First-principles data

spinel Tm₂CdS₄ was studied in BLYP, where its formation energy from the elements equals -1.78 eV atom⁻¹.

orthorhombic ErBiW₂O₉ (space group No. 62) was studied in PBE+U (remark: 4f levels left out), where its calculated bandgap equals 2.98 eV.

hexagonal phosphoric anhydride (space group No. 161) was studied in GGA-PBEsol (remark: it relaxed far from the starting structure), where its volume per atom equals 18.1 Å³ per atom. In the lab, it shows a volume of 14.48 Å³/atom (diffraction).

Within r2SCAN+D4, Ni31Si12 (space group P321) is found to have an isotropic shear modulus of 78.2 GPa, an orientation-averaged Young's modulus of 211 GPa, a Poisson's ratio (polycrystalline average) of 0.347, a stiffness matrix element C11 of 350 GPa, a stiffness matrix element C12 of 187 GPa and a stiffness matrix element C13 of 163 GPa. Experimentally, Ni31Si12 (P321) has a Young's modulus of 177 GPa (average in polycrystalline thin film).